* intermetallic NiAg2Zn (space group P4/mmm): MACE-MPA-0 (machine-learned potential) elastic constant C44 58.31 GPa, isotropic Poisson ratio (VRH) 0.328, polycrystalline longitudinal sound velocity 4.121 km s⁻¹, polycrystalline shear wave velocity 2.083 km s⁻¹, ΘD (elastic) 280.8 K
* PdNiGe (palladium nickel germanide) (space group P3m1): PET-OMat-S (machine-learned potential) elastic constant C44 26.60 GPa, isotropic Poisson ratio (VRH) 0.416, polycrystalline longitudinal sound velocity 3.787 km s⁻¹, polycrystalline shear wave velocity 1.438 km s⁻¹, ΘD (elastic) 201.2 K
* Mg2TiSiO6 (space group R3): SevenNet-0+D3(BJ) (machine-learned potential) elastic constant C44 79.19 GPa, isotropic Poisson ratio (VRH) 0.284, polycrystalline longitudinal sound velocity 8.745 km s⁻¹, polycrystalline shear wave velocity 4.802 km s⁻¹, ΘD (elastic) 751.4 K
* K (space group Im-3m): PBE elastic constant C44 2.59 GPa, isotropic Poisson ratio (VRH) 0.357, polycrystalline longitudinal sound velocity 2.426 km s⁻¹, polycrystalline shear wave velocity 1.145 km s⁻¹, ΘD (elastic) 91.74 K; vs lab value: C44 = 1.9 GPa, Poisson's ratio = 0.35 (bcc, polycrystal, derived from measured elastic moduli), longitudinal speed of sound = 2600 m/s, transverse speed of sound = 1230 m/s, or 1.23 km/s (at 12 MHz), Debye temperature = 91 K (compiled low-temperature limit)
* PtCo3Si4 (platinum cobalt silicide) (space group R3): MACE-MPA-0 (machine-learned potential) elastic constant C44 74.38 GPa, isotropic Poisson ratio (VRH) 0.345, polycrystalline longitudinal sound velocity 6.238 km s⁻¹, polycrystalline shear wave velocity 3.031 km s⁻¹, ΘD (elastic) 446.7 K
* Al (space group Fm-3m): revPBE elastic constant C44 30.39 GPa, isotropic Poisson ratio (VRH) 0.341, polycrystalline longitudinal sound velocity 6.510 km s⁻¹, polycrystalline shear wave velocity 3.202 km s⁻¹, ΘD (elastic) 418.4 K; vs lab value: C44 = 28.5 GPa (fcc), Poisson's ratio = 0.33 (cast), longitudinal speed of sound = 6.26 km/s (293 K, isotropic solid), transverse speed of sound = 3.04 km/s (approximate), Debye temperature = 428 K (referred to 0 K)
* BaNbAsO6 (space group P312): MACE-MPA-0 (machine-learned potential) elastic constant C44 31.35 GPa, isotropic Poisson ratio (VRH) 0.312, polycrystalline longitudinal sound velocity 5.398 km s⁻¹, polycrystalline shear wave velocity 2.819 km s⁻¹, ΘD (elastic) 377.7 K
* Fe2CoPt (space group R3m): EAM (force field) elastic constant C44 42.18 GPa
* Hg3SeTe2 (space group P3m1): PET-OMat-S+D3(BJ) (machine-learned potential) elastic constant C44 10.69 GPa, isotropic Poisson ratio (VRH) 0.362, polycrystalline longitudinal sound velocity 2.712 km s⁻¹, polycrystalline shear wave velocity 1.263 km s⁻¹, ΘD (elastic) 131.6 K
* AuCu3-type ScGa3: vdW-DF-cx elastic constant C44 41.38 GPa, isotropic Poisson ratio (VRH) 0.278, polycrystalline longitudinal sound velocity 4.725 km s⁻¹, polycrystalline shear wave velocity 2.620 km s⁻¹, ΘD (elastic) 337.6 K
* Al2Pb (space group I4/mmm): PET-OMAD-S (machine-learned potential) (remark: doubtful: it relaxed to a cell whose proportions differ from the given one's by over 8%) elastic constant C44 11.86 GPa, isotropic Poisson ratio (VRH) 0.409, polycrystalline longitudinal sound velocity 3.216 km s⁻¹, polycrystalline shear wave velocity 1.261 km s⁻¹, ΘD (elastic) 152.5 K
* ordered Ga0.75Al0.25Sb0.5As0.5 (space group P3m1): PET-OMat-S (machine-learned potential) elastic constant C44 25.48 GPa
* ZrTa6C7 (zirconium tantalum carbide) (space group R-3m): PET-OMat-S (machine-learned potential) elastic constant C44 215.2 GPa
* body-centered cubic Li: PBE elastic constant C44 11.03 GPa, isotropic Poisson ratio (VRH) 0.361; vs lab value: C44 = 8.78 GPa (bcc, single crystal, 298 K), Poisson's ratio = 0.381 (acoustic pulse-echo)
* HfNb5N6 (space group R32): PET-MAD-S 1.6 (machine-learned potential) elastic constant C44 175.2 GPa, isotropic Poisson ratio (VRH) 0.192, polycrystalline longitudinal sound velocity 7.145 km s⁻¹, polycrystalline shear wave velocity 4.412 km s⁻¹, ΘD (elastic) 655.2 K
* SrPdO2 (strontium palladium oxide) (space group P4/mmm): MACE-MPA-0 (machine-learned potential) elastic constant C44 34.78 GPa, isotropic Poisson ratio (VRH) 0.286, polycrystalline longitudinal sound velocity 4.997 km s⁻¹, polycrystalline shear wave velocity 2.735 km s⁻¹, ΘD (elastic) 370.9 K
* KSbO2 (space group R-3m): MACE-MPA-0 (machine-learned potential) elastic constant C44 27.37 GPa, isotropic Poisson ratio (VRH) 0.303, polycrystalline longitudinal sound velocity 4.979 km s⁻¹, polycrystalline shear wave velocity 2.645 km s⁻¹, ΘD (elastic) 340.1 K
* Ge (space group I4/mmm): PBE (remark: doubtful) elastic constant C44 31.15 GPa, isotropic Poisson ratio (VRH) 0.213, Vickers hardness (empirical model) 4.825 GPa, polycrystalline longitudinal sound velocity 4.347 km s⁻¹, polycrystalline shear wave velocity 2.625 km s⁻¹, ΘD (elastic) 291.6 K; vs lab value: Ge (Fd-3m): Poisson's ratio = 0.28, longitudinal speed of sound = 5.18 km/s (293 K), Debye temperature = 374 K (compiled low-temperature limit); Ge (cubic, Fd-3m): transverse speed of sound = 3.2 km/s; Ge (diamond, Fd-3m): Vickers hardness = 780 kgf/mm²
* CsAu3NI (space group P3m1): PET-OMAD-S (machine-learned potential) elastic constant C44 6.89 GPa
* In6N3P2As (space group P3m1): MACE-MPA-0 (machine-learned potential) elastic constant C44 20.22 GPa, isotropic Poisson ratio (VRH) 0.339, Vickers hardness (empirical model) 4.068 GPa, polycrystalline longitudinal sound velocity 4.427 km s⁻¹, polycrystalline shear wave velocity 2.183 km s⁻¹, ΘD (elastic) 263.5 K
* Pd (space group Fm-3m): PBEsol elastic constant C44 82.51 GPa, isotropic Poisson ratio (VRH) 0.371, polycrystalline longitudinal sound velocity 4.845 km s⁻¹, polycrystalline shear wave velocity 2.192 km s⁻¹, ΘD (elastic) 300.2 K; vs lab value: C44 = 71.73 GPa (single crystal, 300 K), Poisson's ratio = 0.39 (fcc, 298 K, annealed), longitudinal speed of sound = 4.57 km/s (ultrasonic), transverse speed of sound = 1900 m/s (fcc), Debye temperature = 275 K (from elastic constants, elastic constants extrapolated to 0 K)
* CuAu-ordered In0.5Ga0.5P (space group P-4m2): GFN1-xTB (tight binding) elastic constant C44 42.33 GPa, isotropic Poisson ratio (VRH) 0.302, Vickers hardness (empirical model) 4.974 GPa, polycrystalline longitudinal sound velocity 5.226 km s⁻¹, polycrystalline shear wave velocity 2.783 km s⁻¹, ΘD (elastic) 320.7 K
* YAlN2 (yttrium aluminum nitride) (space group P4/mmm), using the YScN2 cell parameters: PBEsol elastic constant C44 135.3 GPa
* Mn6InSnC2 (space group P4/mmm): SevenNet-0 (machine-learned potential) elastic constant C44 37.84 GPa
* MgCaZnO3 (magnesium calcium zinc oxide) (space group P3m1): MACE-MPA-0 (machine-learned potential) elastic constant C44 1.79 GPa
* intermetallic ThPt3 (space group Pm-3m): r2SCAN elastic constant C44 40.33 GPa, isotropic Poisson ratio (VRH) 0.389, polycrystalline longitudinal sound velocity 3.708 km s⁻¹, polycrystalline shear wave velocity 1.583 km s⁻¹, ΘD (elastic) 200.5 K
* Co3PO4F3 (space group R3): MACE-MPA-0 (machine-learned potential) (remark: doubtful: it relaxed to a cell whose proportions differ from the given one's by over 8%) elastic constant C44 22.21 GPa, isotropic Poisson ratio (VRH) 0.227, polycrystalline longitudinal sound velocity 3.752 km s⁻¹, polycrystalline shear wave velocity 2.231 km s⁻¹, ΘD (elastic) 289.6 K
* Pb4HgSe5 (lead mercury selenide) (space group I4/mmm): GFN1-xTB (tight binding) elastic constant C44 13.65 GPa, isotropic Poisson ratio (VRH) 0.300
* InAuSb2 (space group P-4m2): LDA elastic constant C44 3.27 GPa
* intermetallic ZrPdPb2 (space group P4/nmm): PET-MAD-S 1.6 (machine-learned potential) elastic constant C44 22.80 GPa
* NbFe6Sn6 (space group P6/mmm): SevenNet-0 (machine-learned potential) elastic constant C44 0.48 GPa, isotropic Poisson ratio (VRH) 0.439
* HgCd2S2Se (space group P3m1): MACE-MPA-0 (machine-learned potential) elastic constant C44 11.24 GPa, isotropic Poisson ratio (VRH) 0.371, polycrystalline longitudinal sound velocity 3.336 km s⁻¹, polycrystalline shear wave velocity 1.508 km s⁻¹, ΘD (elastic) 167.0 K